formula; space group; case; theory; result; experimental value
orthorhombic intermetallic LaPtIn4; #63; -; r²SCAN; volume 24.1 Å³ per atom; -
monoclinic Li4Ni3Mn5O16 (lithium nickel manganese oxide); #10; (100) face; r²SCAN; surface energy 1.47 J/m²; -
orthorhombic cesium nitrate; #59; -; r²SCAN; volume 17.6 Å³ per atom; CsNO3 (P31): volume = 17.70 Å³/atom (diffraction)
monoclinic KNbAs2O8; #14; -; r²SCAN; bulk modulus 26 GPa; -